crystal; symmetry; case; functional; remark; result; measured
BaHfP2O8; C2/m; +0.75% uniaxial strain along [001]; DFT-r2SCAN; -; "distance from P to its farthest first-shell neighbor 1.552 angstrom; mean strain normal to the load axis -0.188 %"; -
Rb2LiIrF6; Fm-3m; -; DFT-r2SCAN; -; "lattice thermal conductivity (κxx + κyy + κzz)/3 at 300 K 1.433 W/mK; average κL at 300 K (isotopically pure) 1.434 W/mK"; -
orthorhombic ScTaN₂O; Pmc2₁, orthorhombic; -; DFT-PBEsol; -; average volume per atom 12 Å³/atom; -
rhombohedral In₄PAsSb₂; R3m, rhombohedral; -; DFT-r2SCAN; -; "unit-cell edge length a 4.442 angstrom; unit-cell edge length c 43.62 angstrom; ρ_calc 5.404 g/cm3; mean NN distance 2.677 angstrom"; -
VNi2Si2; I4/mmm; -; DFT-r2SCAN; -; "ρ_calc 6.085 g/cm3; mean NN distance 2.332 angstrom; unit-cell edge length a 3.466 angstrom; unit-cell edge length c 10.20 angstrom; average of the 16 shortest interatomic distances from the V site 2.891 angstrom"; -
cubic CuPbBi; F4̄3m, cubic; -; PET-OMat-S (machine-learned potential); -; "longitudinal sound velocity vl (polycrystalline) 2.600 km s⁻¹; transverse wave speed cT in a polycrystalline solid 1.039 km s⁻¹; Debye temperature from elastic constants 117.7 K"; -
Sc4CSe3; Cmmm; -; WC; -; enthalpy of formation -1.6 eV atom⁻¹; -
zinc-blende ZnSe; F-43m; -1.5% uniaxial strain along [111]; DFT-PBEsol; -; average volume per atom 22 Å³/atom; unstrained ZnSe (F-43m): volume 22.55 Å³/atom (diffraction)
trigonal Ti₂SSeTe₂; P3m1, trigonal; -3.6% biaxial strain in the (0001) plane; vdW-DF-C09; -; "electronic density of states near the Fermi level (within about 0.2 eV) 0.488 states/eV per atom; strain energy Es 23.65 meV/atom; mean biaxial stress (tension positive) -4.830 GPa"; -
monoclinic AsSeBr; P2₁/m, monoclinic; -; DFT (LDA); -; average volume per atom 25 Å³/atom; -
tetragonal Ni₂CuAl; P4/mmm, tetragonal; -; MACE-MPA-0 (machine-learned potential); -; enthalpy of formation -0.4 eV atom⁻¹; Ni2CuAl (alloy, Pm-3m): formation enthalpy -155.6 kJ/mol (high-temperature direct reaction calorimetry)
orthorhombic InSbS₃; Pmn2₁, orthorhombic; -; rVV10; -; average volume per atom 25 Å³/atom; -
hexagonal AlB₂; P6/mmm, hexagonal; -; HISS; -; minimum optical phonon frequency ω_min at the Γ point (imaginary modes negative) 314.7 1/cm; -
TaCuGeSi; P4/nmm; -; DFT-HSE06; -; minimum optical phonon frequency ω_min at the Γ point (imaginary modes negative) 86.09 1/cm; -
orthorhombic Ga₃BNP₃; Amm2, orthorhombic; -; DFT-r2SCAN; -; minimum optical phonon frequency ω_min at the Γ point (imaginary modes negative) 103.3 1/cm; -
orthorhombic Rb₂NaAgTiS₄; C222, orthorhombic; -; DFT-r2SCAN; -; enthalpy of formation -1.3 eV atom⁻¹; -
Heusler MnCo₂Si; -; -; DFT-HSE06; without LO-TO splitting; maximum zone-center phonon frequency (no LO-TO splitting) 316 1/cm; -
orthorhombic NaHSe; Ama2, orthorhombic; -; PET-MAD-S 1.6 (machine-learned potential); -; bulk modulus 13 GPa; -
monoclinic Ca₂FeCo₃Si₂P₂; C2, monoclinic; +2.4% biaxial strain in the (001) plane; PET-MAD-S 1.6 (machine-learned potential); -; "strain energy Es 11.89 meV/atom; mean biaxial stress (tension positive) 5.234 GPa"; -
tetragonal LaCuMnGe₂; I4̄m2, tetragonal; -; DFT-r2SCAN; -; magnetization M 0.8 μB/atom; -
monoclinic ordered PbS₀.₂Se₀.₈; C2/m, monoclinic; -; DFT (LDA); -; enthalpy of formation -0.5 eV atom⁻¹; -
SrLuSb; I4/mmm; -; DFT-PBEsol; without LO-TO splitting; maximum zone-center phonon frequency (no LO-TO splitting) 130 1/cm; -
tetragonal Ti₂W₂CN; I4̄m2, tetragonal; -; DFT-r2SCAN; -; ρ × λ parallel to the c axis 23.64 10⁻¹⁶ Ω m²; -
monoclinic K₂AuCoO₄; Pm, monoclinic; -; SevenNet-0 (machine-learned potential); -; bulk modulus 37 GPa; -